DFT results

compound	symmetry	method	max. ΔG_pbx per Ni atom (pH 14, −0.2 to 0.2 V) [eV]
rhombohedral Ni4Sb3Te2	R-3m	derived from a Pourbaix diagram (r2SCAN, with tabulated energies of ions and oxides)	0.30